First-principles data

Sc2SeTe2, sheet by PBE → E_vac − E_CBM 4.91 eV
ordered ReS1.25Se0.75 (Cm) by PBE+D3(BJ) → near-Fermi-level density of states (DOS, window half-width ≈ 0.4 eV) 0.292 states/eV per atom
ordered Cd0.6Hg0.2Zn0.2Te (Cm) by PBEsol → calculated minimum direct energy gap 0.364 eV
TaV2MoO6 (R3) by PBE (remark: doubtful) → atomic volume 11.0 A^3/atom
YAl3O6 (Pm) by MACE-MPA-0 (machine-learned potential) → frequency of the lowest Γ-point optical mode (negative values denote imaginary frequencies) 88.33 1/cm
ordered In0.5Ga0.5N (P3m1), (11-20) in-plane biaxial strain of -1.5% by PBE → total energy per atom referenced to zero strain 5.465 meV atom⁻¹, ⟨σ∥⟩ (tension positive) -4.094 GPa
ordered AlAs0.5Sb0.5 (R3m), -4.5% strain along [0001], no Poisson relaxation by PBEsol → frequency of the lowest Γ-point optical mode (negative values denote imaginary frequencies) 46.47 1/cm
BiSbTe3 (C2) by PBE → directionally averaged hole effective mass (harmonic mean) 0.522 mₑ [experiment: BiSbTe3 (R-3m): hole mass = 0.14 m_e (single crystal, cyclotron mass, p-type metallic sample, Shubnikov-de Haas oscillations)]
BiGaO3 (R3c) by HSE06@PBE → calculated minimum direct energy gap 4.611 eV
CoZn (P-6m2), (0001) in-plane biaxial strain of +2.25% by PBEsol → near-Fermi-level density of states (DOS, window half-width ≈ 0.2 eV) 1.155 states/eV per atom, average vF 2.503 10⁵ m/s, near-EF spin polarization -63.53 %, largest local magnetic moment (spin contribution) 1.324 μ_B, ⟨σ∥⟩ (tension positive) 6.377 GPa
TaAs (I41md) by PBEsol → bulk elastic modulus 191 GPa
YScAl2N4 (Pmm2), uniaxial strain ∥ [100]: -4.5% by LDA → directionally averaged hole effective mass (harmonic mean) 0.419 mₑ, total energy per atom referenced to zero strain 32.19 meV atom⁻¹, uniaxial normal stress (compression negative) -22.46 GPa
GaAl2N3 (Cm) by PBE0@PBE → calculated minimum direct energy gap 5.267 eV [experiment: GaAl2N3 (alloy, P63mc): band gap = 4.87 eV (film, optical transmittance and reflectance)]
ordered Cd0.5Zn0.5Se0.5Te0.5 (P3m1), (10-10) in-plane biaxial strain of -1.5% by PBEsol+D3(BJ) → calculated minimum direct energy gap 0.539 eV
PbNaAgSnSe4 (C2), P = 2 GPa by HSE06@PBE → calculated band-gap energy 1.66 eV
Fe2Ni (P-3m1), (0001) in-plane biaxial strain of -2.4% by LDA → magnetization M 1.97 μ_B/atom
ZrSiO4 (P-4m2), cell parameters taken from ZrTiO4 by GW (G₀W₀@PBEsol) → calculated band-gap energy 2.16 eV [experiment: unstrained ZrSiO4 (amorphous): band gap = 6.0 eV]
GaB3N2P2 (P3m1) by LDA (remark: doubtful: the gap is so narrow that the bands may be crossed or inverted) → calculated minimum direct energy gap 0.033 eV
Ba2AsTaO6 (Fm-3m) by LDA → ρ 7.573 g/cm^3, average nearest-neighbour interatomic distance 2.171 angstrom, length of lattice vector a 8.191 angstrom, average As-site bond length (6 nearest neighbors) 2.125 angstrom
MgZn5S3Se3 (P3m1) by HSE06@PBE → calculated minimum direct energy gap 2.441 eV
rock-salt KCl (Fm-3m) by r2SCAN+rVV10 → Hill shear modulus 10.98 GPa, VRH-averaged elastic modulus E 27.99 GPa, C11 52.67 GPa, C12 4.70 GPa, C44 6.11 GPa [experiment: shear modulus = 10.2 GPa (polycrystal, 99% dense), Young's modulus = 25 GPa (cubic, 293 K, polycrystalline average calculated from single-crystal elastic data), C11 = 40.78 GPa (NaCl structure, single crystal, 298 K, adiabatic, ultrasonic), C12 = 6.9 GPa (295 K), C44 = 6.3 GPa (NaCl type, single crystal, 298 K)]
InCuAl2O4 (P-6m2), cell parameters taken from InCuGa2O4 by PET-OMAD-S (machine-learned potential) (remark: without LO-TO splitting) → highest Γ-point phonon frequency 710 1/cm
MgZnSnO4 (Imma), (001) in-plane biaxial strain of +1% by PBEsol (remark: doubtful) → directionally averaged hole effective mass (harmonic mean) 1.548 mₑ
trigonal Te (P3121) by PBE+D3(BJ) → frequency of the lowest Γ-point optical mode (negative values denote imaginary frequencies) 82.26 1/cm